Simulation summary

DFT-PBE gives face-centered cubic copper(001) surface (film thickness 21.7 Å) an electronic density of states near the Fermi level (within about 0.2 eV) of 0.303 states/eV per atom.

DFT-PBE predicts that Al₂NP(112̄0) surface (No. 160) (film thickness 10.3 Å) has a VBM depth below vacuum of 4.88 eV.

DFT-PBE predicts that a 2D sheet of Ga₆Te₅Se (remark: doubtful: the cell and its end members may not have kept one structure) has an E_mix (reference: GaSe and GaTe sheets of the same type) of 5.270 meV/atom.

DFT-PBEsol gives a sheet of MoNbS4 (remark: doubtful) an electronic density of states near the Fermi level (within about 0.4 eV) of 0.463 states/eV per atom.

DFT (LDA) gives C substituting for N (site 3 of 4) in GeSi₂N₄ (No. 11) (1 in every 16 substituted) a net μ_spin per cell of 1 μB and a maximum atom-resolved spin moment of 0.346 μB.

DFT-PBE gives a (100) film of GaSn (about 11 Å thick, with Ge for the outermost Sn) an average nearest-neighbor distance of 2.772 Å, a vertical distance between the top and bottom atoms of 7.948 Å and a substituent–host nearest-neighbor distance in the film of 2.691 Å.

Experiment gives bulk ZnO (P63mc) a band gap of 3.37 eV (powder, 10 K, photoluminescence). DFT-HSE06 predicts that B1 zinc oxide(110) surface (film thickness 6.0 Å) has a computed direct gap Eg,dir of 1.547 eV.

rev-vdW-DF2 predicts that As substituting for Se (site 4 of 4) in TaWSe4 (P-3m1) (1 in 24) has an electronic density of states near the Fermi level (within about 0.4 eV) of 0.394 states/eV per atom.

DFT-r2SCAN predicts that a (100) film of Fe3C (about 8 Å thick, with Ru for the outermost Fe) has a work function of 4.24 eV.

DFT-PBEsol predicts that the (100) surface of PtNiAl2 (Pmn21) (8.3 Å film) has an electronic density of states near the Fermi level (within about 0.2 eV) of 0.451 states/eV per atom.

PBE+D3(BJ) gives Ga₂NP(112̄0) surface (No. 156) (film thickness 7.0 Å) (remark: doubtful: it includes the strain energy of another functional's geometry) an E_surf of 0.61 J m⁻².

Experiment gives CdO (Fm-3m) a mean surface energy of 0.5 J/m² (rough surface enthalpy from heat of dissolution of powder, heat of solution calorimetry). DFT (LDA) gives the (001) surface of CdO (Fm-3m) (4.7 Å film) (remark: doubtful: it includes the strain energy of another functional's geometry) an E_surf of 0.86 J m⁻².

DFT-PBE gives ZnSn₂O₅(001) surface (No. 63) (film thickness 15.6 Å) an EA of 5.78 eV.

In experiments on CoSi (P213), the work function is 4.87 eV (polycrystal). optB86b-vdW gives FeSi-type cobalt monosilicide(001) surface (film thickness 6.6 Å) a work function of 4.75 eV.

PET-OMat-S (machine-learned potential) gives WCu5 (P6322) a C44 of 28.97 GPa, a ν (Hill average) of 0.371, a longitudinal acoustic velocity (polycrystalline average) of 4.540 km/s, a polycrystalline shear wave velocity of 2.056 km/s and a ΘD (elastic) of 295.9 K.

MACE-MPA-0+D3(BJ) (machine-learned potential) gives the neutral O vacancy (site 1 of 4) in ZrGe₃O₈ (No. 47) (36 atoms per supercell, pure elements as reference) a defect formation energy of 4.20 eV.

DFT-PBE gives the (100) surface of CaMnSi (P4/nmm) (7.9 Å film) an average nearest-neighbor distance of 2.546 Å, a geometric slab thickness excluding atomic radii of 6.311 Å and a smallest interatomic separation of 2.288 Å.

WC predicts that TiGeSi(001) surface (No. 15) (film thickness 6.5 Å) has an electronic density of states near the Fermi level (within about 0.2 eV) of 0.956 states/eV per atom.

DFT-PBE predicts that a 2D sheet of ordered Sn₀.₅Ge₀.₅S₀.₅Se₀.₅ (No. 26) (1 ML) has a me* of 0.54 m_e.

PET-OMAD-S (machine-learned potential) predicts that 3R-CuRhO₂(112̄0) surface (film thickness 4.6 Å) has an E_surf of 1.45 J m⁻².

DFT-r2SCAN gives the neutral H interstitial in aluminum (No. 225) (27 atoms per supercell, pure elements as reference) (remark: doubtful) a defect formation energy of 0.91 eV.

DFT-PBEsol predicts that the (110) surface of B2 CoFe (Pm-3m) (12.1 Å film) has an electronic density of states near the Fermi level (within about 0.2 eV) of 0.711 states/eV per atom, a spin polarization near the Fermi level of -61.53 % and a maximum atom-resolved spin moment of 2.813 μB.

DFT-PBEsol predicts that ordered Cd₀.₇₅Zn₀.₂₅Se(112̄0) surface (No. 156) (film thickness 4.2 Å) has an EA of 3.69 eV.

PBE0 gives In₃P₂As(100) surface (No. 44) (film thickness 6.3 Å) a computed VBM–CBM gap of 1.90 eV.

DFT-PBE gives Ti substituting for Nb in HfNbCN (No. 160) (1 in every 7 substituted) a substitution energy of -0.86 eV.

DFT-PBE predicts that the neutral Zn vacancy (site 1 of 2) in Mg₃CdZn₂O₆ (No. 8) (36-atom supercell) has a mean radial shift ⟨Δr⟩ of the defect's first neighbours (negative if inward) of 0.232 Å and a maximum host-atom displacement Δr_max of 0.331 Å.

SCAN gives a sheet of MoSeTe (P3m1) (2 layers) (remark: doubtful) an EA of 4.91 eV.

DFT-PBE gives the neutral P vacancy (next to 3 Al and 1 Ga) in Ga₂AlP₃ (No. 156) (24-atom supercell) a mean radial shift ⟨Δr⟩ of the defect's first neighbours (negative if inward) of -0.136 Å and a maximum host-atom displacement Δr_max of 0.444 Å.

DFT (LDA) gives I substituting for Te (next to 3 Hf) in ordered Hf₀.₅Zr₀.₅STe (No. 156) (I doping level: 25%) an electronic density of states near the Fermi level (within about 0.4 eV) of 0.384 states/eV per atom.

HSE06@PBE predicts that a sheet of Sn3S2Se4 (C2/m) (2 layers) has an EA of 5.01 eV.

DFT-HSE06 predicts that a 2D sheet of paraguanajuatite (bismuth selenide) (3-layer stack) has an EA of 5.02 eV.

DFT-PBE predicts that NaSc₃HgSb₃As (No. 160) has a ρ of 4.589 g/cc, an average nearest-neighbor distance of 2.782 Å, an a-axis length of 9.482 Å, a c-axis length of 11.13 Å, an average nearest-neighbor distance around Sb (CN = 5) of 2.913 Å and an average nearest-neighbor distance around As (CN = 5) of 2.735 Å.